Simulation summary

Crystal; Symmetry; expt.; Theory; Bulk modulus [GPa]
MgPt7; #225; -; DFT (r2SCAN); 242
MgZr3; #221; -; DFT (r2SCAN); 80
SrPtGe2; Immm; -; DFT (r2SCAN); 90
PbCdTe2; #166; -; r²SCAN+rVV10; 51
V3O7 (trivanadium heptaoxide); #139; -; DFT (r2SCAN); 172
monoclinic double perovskite Sr2ScNbO6; -; -; DFT (r2SCAN); 162
Zr2SeS2; #12; -; DFT (r2SCAN); 79
Zr2Ti2C3; #12; -; DFT (r2SCAN); 186
Y4CoSe3; #13; -; DFT (r2SCAN); 69
Sc4Sb3S; #65; -; r²SCAN+rVV10; 78
La3Ga; Pm-3m; -; DFT (PBEsol); 46
delafossite CuFeO2; R-3m; bulk modulus = 156 GPa (3-layer polytype, powder, high-pressure XRD to 10 GPa); r²SCAN+U+rVV10; 163
AgSbSe; #62; -; DFT (r2SCAN); 43
vacancy-ordered double perovskite Cs2HfBr6; Fm-3m; -; DFT (r2SCAN); 11
LaCO; #12; -; DFT (r2SCAN); 93
Na3Ni2SbO6; C2/m; -; r²SCAN+U; 119
Bi2(SO4)3; C2/c; -; r²SCAN+rVV10; 51
Ba2Ge5Si3O18; P-6; -; DFT (r2SCAN); 125
Na2SiTeO6; R3; -; DFT (r2SCAN); 103
Cu3In3O8; #12; -; DFT (r2SCAN); 149
Ca2BeN2; I4/mmm; -; DFT (r2SCAN); 93
Cs2Hg3Se4; Ibam; -; r²SCAN+rVV10; 25
double perovskite barium magnesium tungstate; -; bulk modulus = 137 GPa (powder, high-pressure equation of state); r²SCAN+rVV10; 141
Rb3AuPb4; #59; -; DFT (r2SCAN); 14
Sc3Pt2In3; #189; -; r²SCAN+rVV10; 106
Ca2Al7; #166; -; DFT (LDA); 66
NbPtTe5; #63; -; r²SCAN+rVV10; 38
monoclinic strontium cobalt tungstate; -; -; r²SCAN+U; 149
NiTe (nickel monotelluride); #166; NiTe (P63/mmc): bulk modulus = 103 GPa; r²SCAN+rVV10; 62
NiSn(BO3)2; #148; -; r²SCAN+U+rVV10; 182
Ag2CdSiSeS3; Pmn21; -; DFT (r2SCAN); 57
B3 magnesium telluride; -; -; DFT (r2SCAN); 37